Simulation summary

r²SCAN run on Ba4NiP (P2/m) finished: mass density = 3.709 g/cm3, nearest-neighbor distance averaged over all atoms = 3.095 Å, unit-cell edge length a = 7.842 Å, unit-cell parameter b = 4.580 Å, c = 7.965 Å, angle β between the conventional lattice vectors a and c = 90.42 °
HSE run on CaRuO4 (I41/amd), -1% biaxial strain in the (001) plane finished: theoretical direct band gap = 2.534 eV, maximum atom-resolved spin moment = 0.793 Bohr magnetons
GGA-PBEsol run on ordered Mg0.5Hg0.5S (Cm), biaxially strained by +2% in the (001) plane, cell otherwise fixed finished: theoretical band gap = 0.97 eV
B3LYP run on ordered GaP0.75Sb0.25 (I-42m) finished: theoretical direct band gap = 1.966 eV, optical transition energy (median) = 5.124 eV
LDA run on SnPtSSe3 (Cm) (remark: doubtful: it includes the strain energy of another functional's geometry) finished: ΔHf = -0.42 eV/atom
TM run on Ni2CoCuIn2 (P3m1) finished: DOS within ~0.2 eV of EF = 0.547 states/eV per atom, degree of spin polarisation around EF = -16.12 %, maximum atom-resolved spin moment = 1.106 Bohr magnetons
HSE run on Sr2PtCoSi2 (P-4m2), -0.8% biaxial strain parallel to (001) finished: DOS within ~0.2 eV of EF = 0.244 states/eV per atom
r²SCAN run on In4Ga3AlAs8 (P-4m2) finished: mass density = 5.266 g/cm3, nearest-neighbor distance averaged over all atoms = 2.516 Å, unit-cell edge length a = 4.157 Å, c = 23.62 Å, As-site bond length averaged over the 4 nearest neighbours = 2.552 Å
HSE run on Pb3Cd2S3Te2 (R3m), +3% uniaxial strain along [1-100] finished: unit-cell edge length a = 4.323 Å, c = 52.50 Å, mass density = 7.206 g/cm3, nearest-neighbor distance averaged over all atoms = 2.832 Å, shortest Te nearest-neighbour distance = 2.880 Å, maximum first-shell bond length around tellurium = 3.772 Å
r²SCAN run on RbMgIrCl6 (P312) finished: optical extinction coefficient at a wavelength of 193 nm = 1.268
MVS run on La2GeBr2 (P-3m1) finished: effective mass of electrons = 0.41 mₑ
PET-OMat-S (machine-learned potential) run on CaAgGe (P6_3/mmc) finished: ΔHf = -0.43 eV/atom
r²SCAN run on In2Al3AsSb4 (R3m) finished: ΔHf = -0.29 eV/atom
vdW-DF2 run on Ti5Ta (Amm2) (remark: doubtful: it includes the strain energy of another functional's geometry) finished: ΔHf = 0.06 eV/atom
GGA-PBEsol run on Ba2Si3O8 (P21), +0.75% biaxial strain in the (001) plane (remark: doubtful) finished: harmonic mean of the directional hole effective masses = 4.707 mₑ
MACE-MPA-0 (machine-learned potential) run on Fe3Co2PdNi6 (Pmm2) finished: lowest ω_opt(Γ) (< 0 if imaginary) = 100.2 cm-1
AM05 run on ScInGaAlAs4 (Pm), at 2 GPa finished: effective mass of electrons = 0.11 mₑ
r²SCAN run on B4N2PBi (Cm) finished: Bi-site bond length averaged over the 3 nearest neighbours = 2.551 Å
QSGW run on HfZrSi4C6 (Cm), +2% biaxial strain in the (001) plane finished: theoretical band gap = 1.29 eV
GGA-PBEsol run on MgLaNi4 (F-43m), +3% biaxial strain in the (001) plane finished: DOS within ~0.2 eV of EF = 0.994 states/eV per atom, ΔE vs. the undeformed cell = 11.62 meV atom⁻¹, mean biaxial stress (tension positive) = 4.236 GPa
TM run on Hf2Nb2WC5 (R3m) (remark: doubtful: it includes the strain energy of another functional's geometry) finished: ΔHf = -0.69 eV/atom
MACE-MPA-0 (machine-learned potential) run on Ag4Sn (C2/m), biaxially strained by +3.6% in the (100) plane, cell otherwise fixed (remark: doubtful) finished: ΔE vs. the undeformed cell = 20.10 meV atom⁻¹, mean biaxial stress (tension positive) = 4.255 GPa
GGA-PBEsol run on Ba5As3 (P6_3/mcm), +1.5% biaxial strain parallel to (0001) finished: DOS within ~0.4 eV of EF = 0.493 states/eV per atom, ΔE vs. the undeformed cell = 3.704 meV atom⁻¹, mean biaxial stress (tension positive) = 1.061 GPa
AM05 run on CrNi2AuN (P4/mmm) (remark: not the ground state) finished: theoretical band gap = 0.00 eV
r2SCAN+D3(BJ)-ATM run on N-Nb2O5 (C2/m) finished: volume per atom = 14.1 Å^3/atom; vs experimental value: Nb2O5 (C2/c): volume 11.91 Å³/atom (diffraction)
PET-OMat-S (machine-learned potential) run on PbSiGe2 (Pmm2), +1.5% biaxial strain parallel to (001) finished: ΔE vs. the undeformed cell = 2.888 meV atom⁻¹, mean biaxial stress (tension positive) = 1.102 GPa
r2SCANh run on orthorhombic-I zirconium oxide, -0.8% biaxial strain parallel to (001) finished: theoretical band gap = 5.22 eV; vs experimental value: unstrained ZrO2 (phase not stated): band gap 5.8 eV (indirect)
vdW-DF3-opt1 run on LaMnRuP2 (C2) finished: DOS within ~0.4 eV of EF = 0.671 states/eV per atom
PET-MAD-S 1.6+D3(BJ) (machine-learned potential) run on carbon dioxide (R-3c), under 2 GPa pressure finished: volume per atom = 12.4 Å^3/atom; vs experimental value: CO2 (Pa-3) at ambient pressure: volume 14.82 Å³/atom (150 K, diffraction)
r²SCAN run on Sn3ZnSe4 (R-3m) finished: DOS within ~0.2 eV of EF = 0.069 states/eV per atom
optPBE-vdW run on ZrWSnS6 (P3m1) finished: DOS within ~0.2 eV of EF = 0.227 states/eV per atom
DD-RSH-CAM run on Pb2YSbO6 (Fm-3m), on the lattice of Ba2YSbO6 finished: lowest photon energy hν with α ≥ 10 μm⁻¹ = 4.833 eV, R at 589 nm = 14.41 %, index of refraction at 589 nm = 2.224, optical extinction coefficient at a wavelength of 589 nm = 0.000, index of refraction at 193 nm = 2.313, optical extinction coefficient at a wavelength of 193 nm = 1.499